Calculated properties

## (01-12)-oriented BaMg2O3 surface (space group P-3m1)
DFT (r2SCAN) results
ionization potential: 3.43 eV

## Ca3Pd2Zn9 (space group Immm), neutral missing zinc atom, in the zinc-rich limit
DFT (r2SCAN) results
formation energy: 0.93 eV

## MgSc2Zr4O12 (space group P-1)
DFT (r2SCAN) results
density: 5.07 g/cm³
energy above competing phases: 19 meV/atom
cohesive energy: 7.18 eV/atom

## Ca3Cu3Ga8 (space group Immm)
DFT (r2SCAN) results
density: 5.79 g/cm³
energy above competing phases: 20 meV/atom
cohesive energy: 3.32 eV/atom
states at Fermi level: 0.25 per eV per atom

## PbBi16Mg7O48 (space group Fmmm)
r²SCANh results
volume: 12.8 Å³/atom

## monoclinic digallium trisulfide
hybrid DFT (HSE06) results
calculated band gap: 3.12 eV
measured: band gap 3.05 eV (monoclinic, single crystal, 300 K, thermoreflectance)

## Ag2GaAlSe4 (space group I-4)
HSE06+D3 results
formation energy: -0.62 eV/atom

## Cu2SiSe3 (space group Imm2)
r²SCAN+rVV10 results
calculated band gap: 0.00 eV